{"formula": "Br4Cr2FeInO4", "case": "freestanding sheet", "xc": "DFT-PBE", "remark": "not the ground state", "theoretical Eg [eV]": 0.00}
{"formula": "Br3Cs2I3Sn", "sg": "Fmm2", "case": "+2.4% (100) biaxial strain", "xc": "HSE06@PBE", "theoretical Eg [eV]": 1.33, "measured": "unstrained Br3Cs2I3Sn (cubic, Fm-3m): band gap = 1.43 eV"}
{"formula": "AlGa2N3", "sg": "Imm2", "case": "+1% [010] uniaxial strain", "xc": "HSE06@PBE", "theoretical Eg [eV]": 3.75, "measured": "AlGa2N3 (alloy, P63mc): band gap = 4.09 eV (film, photoluminescence peak)"}
{"formula": "CrO6W", "sg": "Fm-3m", "case": "with the lattice vectors of WMoO6", "xc": "DFT-PBE", "theoretical Eg [eV]": 0.00}
{"formula": "Pb5SiSn2", "sg": "P3m1", "xc": "DFT-r2SCAN", "theoretical Eg [eV]": 0.00}
{"formula": "LiAlO2 (lithium aluminum oxide)", "sg": "P3m1", "xc": "SCAN", "theoretical Eg [eV]": 2.74}
{"formula": "S4TaW", "case": "freestanding sheet, biaxially strained in plane by +3%", "xc": "DFT (LDA)", "theoretical Eg [eV]": 0.00}
{"formula": "wurtzite mercuric telluride", "sg": "P6_3mc", "case": "starting from the wurtzite structure", "xc": "PBE+D3", "theoretical Eg [eV]": 0.00, "measured": "HgTe (zincblende, F-43m): band gap = 0.0 eV (298 K, zero-gap, direct)"}
{"formula": "rock-salt magnesium selenide", "case": "+1.5% [110] uniaxial strain", "xc": "HSE06@PBE", "theoretical Eg [eV]": 2.51, "measured": "unstrained MgSe (zinc blende, F-43m): band gap = 4.05 eV (300 K)"}
{"formula": "ordered Sc0.5Ga0.5N", "sg": "R-3m", "case": "-0.5% (0001) biaxial strain", "xc": "DFT-HSE06", "theoretical Eg [eV]": 2.65}
{"formula": "ordered Sn0.5Ge0.25Si0.25", "sg": "P3m1", "case": "+3% [0001] uniaxial strain", "xc": "LAK", "theoretical Eg [eV]": 0.00}
{"formula": "cubic STO", "xc": "HSEsol", "theoretical Eg [eV]": 3.18, "measured": "band gap = 3.25 eV (perovskite, ellipsometry)"}